formula & space group & system & measured & functional & theoretical smallest direct gap [eV] \\
\hline
rhombohedral Sb2Se2Te & R3m & (0001) biaxial strain, ε_∥ = +2%, ε_⊥ = 0 & - & HSE06@PBE & 0.283 \\
trigonal CdHgZnTe3 (cadmium mercury zinc telluride) & P3m1 & - & - & r²SCAN & 0.604 \\
tetragonal HgZnSnS4 (mercury zinc tin sulfide) & I-4 & [110] axis strained uniaxially by -4.5% & - & HSE06@PBE & 2.030 \\
monoclinic TiGe2O6 & C2 & - & - & optB88-vdW & 4.177 \\
ZrNiSn half-Heusler & - & under biaxial strain of +1% in the (001) plane & unstrained ZrNiSn (half-Heusler, F-43m): smallest direct gap 1.0 eV (single crystal, optical reflectivity with Kramers-Kronig analysis) & GW (G0W0@PBE) & 1.600 \\
RbYS2 & R-3m & -2% biaxial strain in the (11-20) plane & - & GW (G0W0@PBE) & 4.398 \\
hexagonal AlBN2 & P-62m & - & - & HSE06@PBE & 3.931 \\
rhombohedral YLuO3 (yttrium lutetium oxide) & R3c & [11-20] axis strained uniaxially by +1.5% & - & PBEsol & 4.136 \\